DFT (r2SCAN) gives orthorhombic BaSc2Se4 (Cmcm) a shear modulus of 32 GPa and a Young's modulus of 82 GPa.
r²SCAN+rVV10 predicts that tetragonal Sr4BeSb2Te2 (P4_2/mmc) has a volume of 33 Å³ per atom.
DFT (r2SCAN) gives hexagonal PtMoN2 (P-6m2) a density of 11.45 g/cm³, a cohesive energy of 5.46 eV/atom and a states at Fermi level of 0.675 per eV per atom.
revTPSS gives tetragonal Cu4CoIn3Te8 (P-4) a formation energy of -0.1 eV per atom.
DFT (r2SCAN) gives tetragonal ordered Ag2Hg0.5Cd0.5GeS4 (P-4) a shear modulus of 15 GPa and a Young's modulus of 41 GPa.
r²SCAN with spin-orbit coupling gives tetragonal CdAl2GeAs4 (I-42m) a split-off energy of the valence edge in r2SCAN of 0.300 eV, a spin splitting at the valence edge in r2SCAN of 0.000 meV, a linear coefficient of the valence edge's spin splitting in r2SCAN of 0.01 eV Å, a share of Rashba's pattern in the valence edge's spins in r2SCAN of 0.00 % and a spin splitting at the conduction edge in r2SCAN of 0.000 meV.
DFT (r2SCAN) predicts that the (001) surface of KLiAl2Si2 (P4/nmm) has a surface energy of 0.1 J/m².
HSE06, as a correction to r²SCAN+rVV10 gives the (100) surface of MgTi2O2(AsO4)2 (P21/c) (against: Si) an ionisation energy by HSE06 of 9.52 eV and an electron affinity by HSE06 of 4.40 eV.
r²SCAN+rVV10 gives monoclinic lead metaniobate (C2/c) a volume of 13 Å³ per atom. In the lab, PbNb2O6 (R3m) shows a volume of 13.62 Å³/atom (diffraction).
r²SCAN+rVV10 gives the (010) surface of Ca2Pd2Ge (Cmce) a work function of 2.2 eV.
r²SCAN+rVV10 predicts that tetragonal ordered Cs0.75K0.25Au (P4/mmm) has a formation energy of -0.3 eV per atom.
DFT (r2SCAN) predicts that orthorhombic Rh2IrIn3 (Immm) has a volume of 17 Å³ per atom.
DFT (r2SCAN) gives hexagonal ZrGa2 (P6_3/mmc) a net magnetic moment of 0.0 μB per atom.
DFT (r2SCAN) gives hexagonal NaCu5S3 (P6_322) a density of 5.01 g/cm³, an energy above competing phases of -15 meV/atom, a cohesive energy of 3.71 eV/atom and a states at Fermi level of 0.06 per eV per atom.
hybrid DFT (HSE06) predicts that orthorhombic BaPdSe2 (Cmcm) has a calculated band gap of 1.1 eV.
r²SCAN+rVV10 gives rhombohedral Ca7Mg2Sb2Te6 (R-3m) a shear modulus of 22 GPa and a Young's modulus of 55 GPa.
DFT (r2SCAN) predicts that MnSc2UHfN5 (Cm) has a shear modulus of 116 GPa and a Young's modulus of 291 GPa.
DFT (r2SCAN) gives hexagonal Rh3Sn (P6_3/mmc) a density of 11.74 g/cm³, a cohesive energy of 5.16 eV/atom and a states at Fermi level of 0.785 per eV per atom.
r²SCAN+rVV10 gives the (110) surface of Hg2InGa2AlS8 (C2/m) a semilocal electron affinity of 5.03 eV and a semilocal ionisation energy of 6.38 eV.
hybrid DFT (HSE06) predicts that orthorhombic Tl2HfO3 (Pnma) has a calculated least direct gap of 2.67 eV and a calculated band gap with spin-orbit coupling of 2.57 eV.
DFT (r2SCAN) predicts that Na2BiCu4O8 (P2/c) has a bulk modulus of 67 GPa.
r²SCAN+rVV10 gives triclinic IrGe4As3 (P1) a volume of 20 Å³ per atom.
DFT (r2SCAN) gives tetragonal GaAl2Sb3 (I-4m2) a net magnetic moment of 0.0 μB per atom.
DFT (r2SCAN) predicts that the (10-17) surface of Ti4Mo3Co (R-3m) has a work function of 3.6 eV.